When ordered W$_{0.75}$Mo$_{0.25}$Si$_2$ (C2/m, #12) is calculated with DFT-r2SCAN, the density of states within about 0.4 eV of the Fermi energy is 0.097 states/eV per atom.
When a B2 TiZn(110) slab (Pm$\bar{3}$m, #221) (13.1 Å thick film) is calculated with DFT-r2SCAN, the calculated band-gap energy is 0.0 eV.
When FeNiSe2 (P-3m1) is calculated with DFT-r2SCAN, the density of states within about 0.2 eV of the Fermi energy is 0.991 states/eV per atom and the mean Fermi velocity ⟨v$_F$⟩ is 2.583 10⁵ m/s.
We ran DFT-PBE on a rock-salt CaSe(001) slab (8.8 Å thick film) and found that its conduction band minimum below the vacuum level is 2.5 eV. As measured, CaSe (Fm-3m) has an electron affinity of 2.32 eV (temperature dependence of conductivity and thermionic emission).
We ran PET-OMat-S (machine-learned potential) on a neutral Ca-on-Zn antisite defect (CaZn) (site 2 of 3) in CaZnO$_2$ (P3m1, #156) (36-atom simulation cell, with respect to the elemental phases) and found that its defect formation energy is -3.4 eV.
We ran DFT-PBE on Hf3W3BiSb (R3) and found that its theoretical density is 15.20 g cm⁻³, its avg. NN distance r$_{NN}$ is 2.739 angstrom, its average bond length from Sb to its 12 closest atoms is 2.997 angstrom and its average bond length from Bi to its 12 closest atoms is 3.009 angstrom.
When a neutral missing Al atom (VAl) (site 2 of 3) in In$_3$Al$_3$As$_5$Sb (Cm, #8) (36-atom simulation cell) is calculated with DFT-PBE, the average outward displacement of the defect's nearest neighbors is -0.263 angstrom and the largest displacement magnitude among host-lattice atoms is 0.439 angstrom.
We ran HSE06@PBE on SiO$_2$ (Cc, #9) and found that its calculated band-gap energy is 7.4 eV. In the lab, SiO2 (phase not stated) shows a band gap of 9.0 eV (indirect).